First-principles data

| Crystal | Space group | System | expt. | Functional | Remark | Maximum zone-center phonon frequency (no LO-TO splitting) [cm-1] |
|---|---|---|---|---|---|---|
| B2 CoGa | Pm-3m | - | - | r2SCAN | without LO-TO splitting | 245 |
| InGa6P7 | R3m, rhombohedral | (0001) plane strained biaxially by +2%, remaining dimensions unchanged | - | MACE-MPA-0 (machine-learned potential) | without LO-TO splitting | 351 |
| In2Ga2As3Sb | R3m | - | - | r2SCAN | without LO-TO splitting | 252 |
| zinc-blende HgSe | F-43m | -1.5% uniaxial strain along [111], other dimensions held | unstrained HgSe (F-43m): highest zone-centre phonon 133 cm⁻¹ (90 K, Raman scattering) | N12 | without LO-TO splitting | 122 |